Within HSE06, orthorhombic calcium metatantalate is found to have a volume of 12.4 Å³ per atom. Experimentally, CaTa2O6 (Pnma) has a volume of 12.41 Å³/atom (diffraction).
Within r2SCAN, BaAuZn2Ge (I4mm) is found to have a volume of 22.0 Å³ per atom.
Within r2SCAN, Y2CoC (Immm) is found to have a volume of 20.5 Å³ per atom.
Sr3SnCl8 (I4/mmm) was studied in r2SCAN, where its volume equals 28.2 Å³ per atom.
MgZr63 (Im-3m) was studied in PBEsol, where its volume equals 22.1 Å³ per atom.
Within r2SCAN, ordered Cd0.2Zn0.8S (P3m1) is found to have a volume of 20.7 Å³ per atom.
RbLa2CuW4O16 (P1) was studied in HSE06, where its volume equals 14.5 Å³ per atom.
SrMg7Hg8Zn16Se32 (P-42m) was studied in HSEsol, where its volume equals 25.0 Å³ per atom.
Within r2SCAN, CrNb7Si8O32 (I-42m) is found to have a volume of 10.5 Å³ per atom.
Within r2SCAN, ordered Hf0.375Zr0.625N (R-3m) is found to have a volume of 11.9 Å³ per atom.
Within r2SCAN, SrLa7Cu4Sn4O24 (Pm) is found to have a volume of 12.9 Å³ per atom.
Zr4Zn2N (Fd-3m) was studied in r²SCAN+rVV10, where its volume equals 17.0 Å³ per atom.
Within r2SCAN, BaZnBi2 (I4/mmm) is found to have a volume of 32.4 Å³ per atom.
Y6Al2N (Fm-3m) was studied in r²SCAN+rVV10, where its volume equals 24.4 Å³ per atom.
Within r2SCAN, Hf5Zr20(CN)C24 (I4) (nonmagnetic calculation) is found to have a volume of 12.9 Å³ per atom.
Within r2SCAN, barium trimolybdate (BaMo3O10) (P21/c) is found to have a volume of 13.9 Å³ per atom.